WC run on Mn2Co4TlGa in R-3m finished: computed electronic band gap = 0.0 eV
HSE06@PBE run on alpha-NaH2N in Fddd, +3% uniaxial strain along [001] finished: computed electronic band gap = 3.3 eV
GW (G0W0@LDA) run on tetragonal BaTiO3 in P4mm finished: computed electronic band gap = 3.4 eV; vs measured: band gap = 3.3 eV (n-type)
PBEsol run on InAlP2 in P-4m2, -0.5% biaxial strain in the (001) plane finished: computed electronic band gap = 1.5 eV; vs measured: Al0.5In0.5P (alloy, F-43m): smallest direct gap = 2.69 eV (film, 5 K)
HSE06@PBE run on Rb4GeS4 in P-43m, -3% isotropic strain within the (001) plane finished: computed electronic band gap = 3.5 eV
PBEsol run on VSe2, 2D form, biaxially strained in plane by -1% finished: computed electronic band gap = 0.0 eV
LDA (VWN) run on FePtPd3Ni3 in P-4m2 finished: computed electronic band gap = 0.0 eV
PBE+rVV10L run on marcasite-type RuTe2 in Pnnm, +3.6% uniaxial strain along [100], other dimensions held (remark: doubtful: the gap is so narrow that the bands may be crossed or inverted) finished: computed electronic band gap = 0.1 eV; vs measured: unstrained RuTe2 (phase not stated): band gap = 0.25 eV (thermal gap)
GW (G0W0@PBE) run on TeO2 in Pmc2_1 finished: computed electronic band gap = 4.3 eV; vs measured: TeO2 (P41212): optical gap = 3.69 eV (from a Tauc plot for an indirect gap, at room temperature, by diffuse reflectance, on a powder)
HSE06@PBE run on Na4MgTe2Cl2 in I4/mmm finished: computed electronic band gap = 1.4 eV
GW (G0W0@PBE) run on WMoS2Se2 in P-6m2, -2% uniaxial strain along [1-100] (remark: doubtful) finished: computed electronic band gap = 1.2 eV; vs measured: WMoS2Se2 (alloy, P63/mmc): optical gap = 1.74 eV (nanostructure, UV-Vis absorbance)
r²SCAN run on ScAl3O6 in Cm, on the lattice of GaAl3O6 finished: computed electronic band gap = 4.7 eV
HSE06@PBE run on ZrSnS4 in P-3m1 finished: computed electronic band gap = 1.7 eV
r²SCAN run on YScIn2N4 in R3m finished: computed electronic band gap = 1.5 eV
PBE run on PbZrO3 in Pnma, uniaxial strain ∥ [010]: +3% finished: computed electronic band gap = 2.7 eV
PBEsol run on LaYNi2Se6 in P4/mmm finished: computed electronic band gap = 0.0 eV
PW91 run on C54 TiSi2, +2.25% isotropic strain within the (001) plane finished: computed electronic band gap = 0.0 eV; vs measured: unstrained TiSi2 (Fddd): band gap = 0 eV (a metal, no gap)
PBEsol0 run on Li2CuTeS3I in Cm, +2% biaxial strain in the (010) plane (remark: doubtful: the step to a band edge, which was taken from another method's bands, may not hold here) finished: computed electronic band gap = 2.6 eV
LDA run on ordered CsPbCl1.5Br1.5 in Cm, +0.8% isotropic strain within the (100) plane finished: computed electronic band gap = 1.6 eV; vs measured: unstrained CsPbCl1.5Br1.5 (alloy, Pnma): band gap = 2.72 eV
PBE run on PtNiSi2 in Pmc2_1, uniaxial strain ∥ [001]: -1.5% finished: computed electronic band gap = 0.0 eV
HSE06@PBE run on ZnCdRh4O8 in F-43m finished: computed electronic band gap = 2.4 eV
HSE06@PBE run on SnOSe in Cm (remark: doubtful: the step to a band edge, which was taken from another method's bands, may not hold here) finished: computed electronic band gap = 0.4 eV
PBE run on Fe4Co3Mn in Cmmm finished: computed electronic band gap = 0.0 eV
HSE06@PBE run on ordered ZnSn0.5Si0.5O3 in R3, +2% isotropic strain within the (0001) plane finished: computed electronic band gap = 3.5 eV